[DFT (PBEsol)] HfCrN2 (P4/mmm): density of states within about 0.2 eV of the Fermi energy = 0.350 states/eV per atom, ⟨vF⟩ = 5.750 10⁵ m/s, spin polarisation of the electronic states near the Fermi level = 22.25 %, max. atomic spin moment ms = 2.666 Bohr magnetons
[HSE06+D3(BJ)] monoclinic TiSiC2 (Cm), under an applied pressure of 6 GPa: theoretical smallest valence-to-conduction band gap at the same k-point = 1.688 eV
[DFT (r2SCAN)] tetragonal Sr2ZrTiO6 (P4/mmm) (remark: doubtful): CBM effective mass = 0.73 mₑ
[GW (G0W0 from PBE)] wurtzite cadmium telluride (P6_3mc): theoretical energy gap = 1.45 eV; vs lab value: CdTe (P63mc): band gap = 1.47 eV (film, UV-Vis absorption)
[DFT (PBE)] MgS (Fm-3m), on the lattice of MgSe: VRH shear modulus G = 29.08 GPa, aggregate Young's modulus Y (VRH) = 68.99 GPa, elastic constant C11 = 56.43 GPa, elastic constant C12 = 26.73 GPa, elastic constant C44 = 45.51 GPa
[DFT-LDA] SnGe (F-43m), at 4.5 GPa: total DOS at the Fermi energy = 0.010 states/eV per atom
[r2SCAN+rVV10] cubic MnRh2Lu (Fm-3m): net magnetic moment μ = 1.14 Bohr magnetons per atom
[PBE0@PBE] cubic In3GaP4 (P-43m), uniaxial [110] strain of -3%: theoretical energy gap = 1.84 eV; vs lab value: In0.75Ga0.25P (P63mc): band gap = 1.6 eV (nanostructure, 10 K, photoluminescence assigned to band-to-band emission)
[DFT (PBEsol)] VC (Fm-3m), on the lattice of TaC: net magnetic moment μ = 0.00 Bohr magnetons per atom
[DFT-LDA] monoclinic LuNbP2I2 (Pm), +4.5% biaxial strain in (100), no Poisson relaxation: theoretical smallest valence-to-conduction band gap at the same k-point = 1.068 eV
[DFT (PBE)] fcc nickel: density of states within about 0.2 eV of the Fermi energy = 1.673 states/eV per atom, ⟨vF⟩ = 2.845 10⁵ m/s, spin polarisation of the electronic states near the Fermi level = -79.26 %, VRH shear modulus G = 96.93 GPa, aggregate Young's modulus Y (VRH) = 250.1 GPa, elastic constant C11 = 280.3 GPa; vs lab value: shear modulus = 76 GPa (fcc), Young's modulus = 199.5 GPa (fcc), C11 = 246.5 GPa (single crystal, 293 K, adiabatic)
[BLYP] triclinic tungsten(VI) oxide (P1), biaxially strained by -2.25% in the (001) plane (remark: doubtful): CBM effective mass = 2.44 mₑ; vs lab value: unstrained WO3 (P21/c): electron mass = 0.9 m_e (298 K, approximate value)
[DFT (r2SCAN)] trigonal MnCo2 (P-3m1): density of states within about 0.2 eV of the Fermi energy = 1.492 states/eV per atom, ⟨vF⟩ = 2.941 10⁵ m/s
[DFT (r2SCAN)] trigonal ScInAlN3 (P3m1), uniaxial [11-20] strain of +0.75% (remark: doubtful): CBM effective mass = 0.67 mₑ
[hybrid DFT (HSE06)] trigonal ScGaN2 (P3m1): theoretical smallest valence-to-conduction band gap at the same k-point = 3.297 eV
[DFT (PBEsol)] tetragonal Sr2ScNbO6 (P4/mmm) (remark: doubtful): CBM effective mass = 0.42 mₑ
[DFT (PBE)] orthorhombic TaVO4 (Cmmm): lowest Γ-point phonon frequency excluding acoustic modes (imaginary reported as negative) = 68.93 1/cm
[DFT (PBE)] cubic indium (Pm-3m): density of states within about 0.2 eV of the Fermi energy = 0.560 states/eV per atom, ⟨vF⟩ = 13.11 10⁵ m/s, elastic constant C11 = 67.90 GPa, elastic constant C12 = 12.72 GPa, elastic constant C44 = -5.60 GPa
[DFT (PBEsol)] fluorite calcium fluoride, biaxially strained by +2.4% in the (001) plane: volume = 13.7 A^3/atom; vs lab value: unstrained CaF2 (Fm-3m): volume = 13.58 Å³/atom (diffraction)
[rigid-ion Morse (force field)] monoclinic BaCa3O4 (C2/m), biaxially strained by -0.75% in the (010) plane: volume = 15.0 A^3/atom
[PBE+U] tetragonal Sr2Nd2Mn3O10 (I4/mmm): formation enthalpy = -2.83 eV per atom
[DFT (r2SCAN)] monoclinic BaH2Cu3V2O10 (C2/m): density of states within about 0.4 eV of the Fermi energy = 0.343 states/eV per atom
[DFT (PBE)] orthorhombic TiW (Cmmm), biaxially strained by -2% in the (001) plane (remark: without LO-TO splitting): highest-frequency Γ mode without LO–TO splitting = 239 1/cm
[optB86b-vdW] Cr2CoTl (Fm-3m): formation enthalpy = 0.75 eV per atom
[rigid-ion Morse (force field)] ilmenite-type SnMnO3 (R-3), under an applied pressure of 7.5 GPa: volume = 11.6 A^3/atom; vs lab value: SnMnO3 (R-3) at ambient pressure: volume = 12.02 Å³/atom (diffraction)
[rev-vdW-DF2] rhombohedral BiSb3Se3Te3 (R3m), -2.25% biaxial strain in (001), no Poisson relaxation: total energy per atom referenced to zero strain = 11.07 meV per atom, ⟨σ∥⟩ (tension positive) = -2.549 GPa
[DFT (r2SCAN)] Ti2VWSi8 (C222), -1% biaxial strain in the (001) plane: unit-cell parameter a = 8.078 Å, b-axis lattice constant = 8.391 Å, c = 4.675 Å, density = 5.819 g cm⁻³, nearest-neighbor distance averaged over all atoms = 2.475 Å, minimum distance from W to its nearest neighbors = 2.551 Å
[PET-OMAD-S (machine-learned potential)] SnGeO4 (I-4m2), -1.2% uniaxial strain along [001]: total energy per atom referenced to zero strain = 0.805 meV per atom, uniaxial stress (+ tensile, − compressive) = -1.755 GPa
[DFT (PBEsol)] tetragonal barium indium tantalate (P4/mmm), biaxially strained by -0.5% in the (110) plane: εzz (z normal to the (110) plane) = 0.344 %
[AM05] monoclinic Cu2InGaO4 (C2/m), under an applied pressure of 7.5 GPa (remark: doubtful): hole effective mass mh* harmonically averaged over directions = 2.605 mₑ
[EAM (force field)] tetragonal MoFe2Al (I4/mmm) (remark: doubtful): VRH shear modulus G = 55.03 GPa, aggregate Young's modulus Y (VRH) = 146.7 GPa, Voigt-Reuss-Hill Poisson ratio ν_VRH = 0.333, longitudinal wave velocity of the polycrystalline aggregate = 5.556 km s⁻¹, polycrystalline transverse sound velocity = 2.779 km s⁻¹, Debye temperature derived from elastic moduli = 388.2 K
[SevenNet-l3i5 (machine-learned potential)] monoclinic GeCSe4 (C2) (remark: without LO-TO splitting): highest-frequency Γ mode without LO–TO splitting = 731 1/cm